formula; space group; case; method; result; measured
C-type La2O3; -; -; r2SCAN; hole eff. mass (directional harmonic avg.) 1.800 mₑ; -
t-Te; -; -0.8% [1-100] uniaxial strain; PBEsol; lowest zone-centre optic mode frequency (negative when imaginary) 79.25 cm⁻¹; -
calcite-type AlBO3; -; +1.5% equibiaxial strain in (0001); PBEsol; "cell length a 4.544 angstrom; length of lattice vector c 13.61 angstrom; crystal density 3.511 g/cm³; mean nearest-neighbour distance 1.502 angstrom; minimum first-shell distance around Al 1.945 angstrom; longest Al–neighbour distance in the first coordination sphere 1.945 angstrom"; unstrained AlBO3 (R-3c): a = 4.464, c = 13.745 Å (diffraction)
ScGa3Al2N6; P3m1; -; PBE; "crystal density 4.578 g/cm³; mean nearest-neighbour distance 1.949 angstrom; cell length a 3.232 angstrom; length of lattice vector c 15.72 angstrom; mean Sc-site bond distance (CN = 4) 2.055 angstrom"; -
Ca4CSI2; C2/m; -; PBE; average volume per atom 27 Å^3/atom; -
BeO; P42/mnm; -1% equibiaxial strain in (001); HSE06@PBE; calculated E_g^dir 9.213 eV; unstrained BeO (wurtzite, P63mc): band gap 10.6 eV
CuCoSeTe; -; 2D sheet, constrained to the FeCoSeTe lattice; revPBE; total magnetic moment per atom 0.6 μB per atom; -
ordered Sn0.1Ge0.7Si0.2; R3m; -1% equibiaxial strain in (0001); PBE; average volume per atom 24 Å^3/atom; -